Computed values

ScFe6Ge4 in R-3m, (0001) surface, 6.5 Å film
functional: DFT-r2SCAN
remark: not the ground state
mean distance to the nearest neighbour: 2.578 Å
distance between the film's outermost nuclei: 5.518 Å
shortest distance between two atoms: 2.541 Å

(010) AgCu5 surface in Cmmm, film 21.9 angstroms in thickness
functional: DFT-r2SCAN
remark: doubtful
density of states within about 0.2 eV of the Fermi level: 0.248 states/eV per atom

(11-20) ZnAl4As4Se surface in R3m, film 8.0 angstroms in thickness
functional: sX-LDA
remark: doubtful: it includes the strain energy of another functional's geometry
surface energy: 0.86 J/m2

(010) InSeO3F surface in P21/m, film 10.2 angstroms in thickness
functional: r2SCAN+rVV10
electron affinity: 3.89 eV

GaAlO3 in P21/m
functional: DFT-r2SCAN
volume: 10.6 Å³/atom

MoAl12 in Im-3, nickel on the aluminum site, Ni doping level: 8.33%
functional: rVV10
density of states within about 0.4 eV of the Fermi level: 0.512 states/eV per atom

(010) double perovskite Sr2YTaO6 surface, film 11.7 angstroms in thickness
functional: HISS+SOC
calculated band gap: 5.50 eV
expt.: bulk Sr2YTaO6 (P21/c): optical gap = 4.7 eV (at room temperature, from the onset of optical absorption)

Nb3V8Ru in R3m, tantalum on the niobium site (next to 3 Nb, 1 Ru and 12 V), Ta doping level: 16.7%
functional: r2SCAN-L
density of states within about 0.4 eV of the Fermi level: 0.869 states/eV per atom

rock-salt CaO in Fm-3m
functional: DFT-HSE06
calculated widest gap near the Fermi level: 5.311 eV
calculated gap between filled and empty levels: 5.311 eV
expt.: band gap = 6.9 eV (rocksalt)

MnFe2Ni in P3m1
functional: HSE12s
density of states within about 0.2 eV of the Fermi level: 0.278 states/eV per atom
spin polarisation near the Fermi level: -20.62 %
largest spin moment on one atom: 4.058 μB

Co3NiSe2S6 in C2/m
functional: r2SCAN+rVV10
formation energy: -0.42 eV/atom

Y2NiPdSi in Cm
functional: DFT-HSE06
density of states within about 0.4 eV of the Fermi level: 0.469 states/eV per atom

(100) NaCuZrTe3 surface in Pnma, film 22.1 angstroms in thickness
functional: DFT-HSE06
calculated band gap: 0.58 eV

TaPd in P4/nmm, (110) surface, 7.0 Å film
functional: DFT-HSE06
remark: doubtful: it includes the strain energy of another functional's geometry
surface energy: 2.34 J/m2

InAlAsSb in Pmmn, (100) surface, 7.5 Å film
functional: DFT-HSE06
remark: doubtful
work function: 4.25 eV

TaCoCuAl in P4mm
functional: MACE-MPA-0 (machine-learned potential)
remark: without LO-TO splitting
highest zone-center phonon frequency: 313 cm-1